Q: What does PET-OMAD-S (machine-learned potential) give for Cd2MgS3 in P3m1, No. 156?
A: The volume per atom is 24 Å^3/atom.

Task: estimate the GFN1-xTB (tight binding) result for rock-salt PbSe in Fm-3m (at 2 GPa).
Answer: volume per atom 25 Å^3/atom
As measured, PbSe (Fm-3m) at ambient pressure has a volume of 28.45 Å³/atom (120 K, diffraction).

Q: What does r2SCAN meta-GGA give for A15 V3Si in Pm-3n, No. 223?
A: The average DOS within approximately ±0.2 eV of the Fermi level is 1.437 states/eV per atom.

Q: What does DFT (PBEsol) give for diamond cubic Si in Fd-3m (at 4.5 GPa) (remark: without LO-TO splitting)?
A: The highest Γ-point phonon frequency is 531 1/cm.
Experiment gives Si (diamond, Fd-3m) at ambient pressure a highest zone-centre phonon of 520.2 cm⁻¹ (single crystal, 298 K, Raman scattering).